Formula; Symmetry; Case; experiment; Method; Remark; Result
(010) Sr2GeNAs surface; P21/m, #11; 7.9 Å thick; -; mBEEF; doubtful: it includes the strain energy of another functional's geometry; surface energy per unit area 0.45 J/m²
monoclinic ZrO2; P21/c; Pb substituting for Zr, 1 in 8; undoped ZrO2 (P21/c): band gap = 5.5 eV; HSE06; -; "calculated maximum bandgap in the neighbourhood of the Fermi energy 3.748 eV; calculated energy gap between occupied and unoccupied states 3.748 eV"
Fe11Co; P-6m2; Ga substituting for Fe (site 1 of 6), 9.09% Ga; -; r2SCAN; doubtful; net spin magnetization integrated over the cell 26.99 Bohr magnetons
(110) Ba2Zn surface; I4/mmm, #139; 8.6 Å thick; -; HSE06; -; calculated bandgap 0.00 eV
(11-20) BaMnWO6 surface; P312, #149; 7.6 Å thick; -; LDA+U; -; net magnetization 0.33 Bohr magnetons per atom
Sr2MgIr3Sb4; P-4m2, #115; neutral Sr vacancy, 30 atoms per supercell; -; rev-vdW-DF2; -; density of electronic states g(E) within roughly 0.4 eV on either side of the Fermi level 0.571 states/eV per atom
(100) Cd4HgSeTe4 surface; Imm2, #44; 4.5 Å thick; -; HSE06; -; calculated direct gap Eg,dir 2.548 eV
SbSeO; -; S substituting for Sb in a sheet, 1 in 10; -; PBEsol; -; substitutional energy 1.99 eV
(10-10) Sc3CoAl3Sn2 surface; P-62m, #189; 18.0 Å thick; -; r2SCAN; -; "average nearest-neighbor distance ⟨dNN⟩ 2.628 Å; film thickness t from the outermost nuclear positions 16.50 Å; minimum nearest-neighbour distance 2.497 Å"
Fe5GaP; P4/mmm, #123; neutral Ga antisite on the P site, 28 atoms per supercell; -; LDA; -; "density of electronic states g(E) within roughly 0.4 eV on either side of the Fermi level 1.001 states/eV per atom; DOS spin polarization near EF -43.08 %; net spin magnetization integrated over the cell 39.67 Bohr magnetons; largest local magnetic moment (spin contribution) 2.240 Bohr magnetons"
CuGaCr4S8; F-43m, #216; -; -; PBEsol+DMFT; not the ground state; "largest lasting magnetic moment of any d shell in the paramagnetic regime 3.095 Bohr magnetons; instantaneous d-shell moment (maximum over sites) 3.307 Bohr magnetons"
Co2PtNiAl2; P4mm, #99; -; -; r2SCAN; -; "density of electronic states g(E) within roughly 0.2 eV on either side of the Fermi level 0.527 states/eV per atom; DOS spin polarization near EF -18.34 %; largest local magnetic moment (spin contribution) 1.657 Bohr magnetons"
RhCu3Pd2; P4/mmm, #123; -; -; PBEsol; -; "cell length a 2.687 Å; unit cell dimension c 10.71 Å; mass density 10.87 g cm⁻³; average nearest-neighbor distance ⟨dNN⟩ 2.603 Å; Cu–neighbour distance averaged over the 12 closest atoms 2.634 Å"
Ti3Ge; I4/mmm; Al substituting for Ge, 1 in 9; -; PBEsol; -; density of electronic states g(E) within roughly 0.4 eV on either side of the Fermi level 1.119 states/eV per atom
BaHfAs2; R-3m; (11-20) surface, 6.0 Å film; -; r2SCAN+SOC; doubtful: it includes the strain energy of another functional's geometry; surface energy per unit area 0.93 J/m²
(110) Cs2NaTiF6 surface; Fm-3m, #225; 9.3 Å thick; -; HSE06; -; calculated bandgap 2.74 eV